- BaMgCu (space group P4/nmm, tetragonal), (100) surface plane, film thickness 10.8 Å: SG4 (remark: doubtful: it includes the strain energy of another functional's geometry) surface energy 0.69 J m-2
- IrCuAl6 (space group P4/mmm, tetragonal), point defect V_{Ir}[0], supercell of 32 atoms: PBEsol electronic DOS in a window of about ±0.4 eV centered on the Fermi energy 0.367 states/eV per atom
- Pt5Au (space group P4/mmm, tetragonal), point defect Ni_{Pt} (site 3 of 3), Ni doping level: 10%: PBEsol+DMFT largest long-lived d-shell local moment in the paramagnetic state 0.481 μ_B, instantaneous d-shell moment (maximum over sites) 1.060 μ_B
- HfTe2Cl2 (space group C2/m, monoclinic), (110) surface plane, film thickness 10.7 Å: r2SCAN (remark: doubtful: it includes the strain energy of another functional's geometry) surface energy 0.05 J m-2
- InGaSTe (space group R3m), sheet, 1 layer: LDA theoretical band gap E_g 1.46 eV
- SiSn (space group Fmmm), neutral Sn-on-Si antisite, 48-atom cell: optB86b-vdW electronic DOS in a window of about ±0.4 eV centered on the Fermi energy 0.144 states/eV per atom
- WIr2Al (space group P4/mmm): PET-MAD-S 1.6 (machine-learned potential) bulk modulus K 235 GPa
- GeCr2VSeS5 (space group P1, triclinic): MACE-MPA-0 (machine-learned potential) volume per atom 18.4 Å³ per atom
- LaMnSi (space group P4/nmm, tetragonal), (100) surface plane, film thickness 10.0 Å: PBEsol net spin moment 0.58 Bohr magnetons per atom
- Cr5Ir (space group P4/mmm), (110) surface, 4.0 Å film: optB88-vdW (remark: doubtful) WF 4.75 eV
- fergusonite yttrium niobate (space group C2/c, monoclinic), point defect Ru_{Nb}, 1-in-4 replacement: HSE06 theoretical E_LUMO − E_HOMO 1.947 eV, total spin moment per cell 1 μ_B, largest atomic spin magnetic moment 0.677 μ_B
- Mg2IrCuO6 (space group R3, rhombohedral), point defect Ni_{Cu}, 1-in-4 replacement: r2SCAN spin polarization near E_F 19.82 %, total spin moment per cell 0.589 μ_B, largest atomic spin magnetic moment 1.316 μ_B
- BiCrF6 (space group R-3, rhombohedral), point defect V_{F}[0], supercell of 32 atoms: PBEsol total spin moment per cell 13 μ_B, largest atomic spin magnetic moment 3.038 μ_B
- AsP (space group C2/m, monoclinic), sheet, 1 layer thick: mBEEF theoretical band gap E_g 2.25 eV [measured: bulk AsP (alloy, Cmce): band gap = 0.23 eV (FTIR absorption)]
- Ca2Rh4InSb3 (space group C222, orthorhombic), point defect Pb_{Sb} (4-fold site), 1-in-9 replacement: r2SCAN+SOC electronic DOS in a window of about ±0.4 eV centered on the Fermi energy 0.573 states/eV per atom
- YRh2Zn4 (space group P4_2/mnm, tetragonal), (100) surface plane, film thickness 11.0 Å: r2SCAN+SOC (remark: doubtful: it includes the strain energy of another functional's geometry) surface energy 1.65 J m-2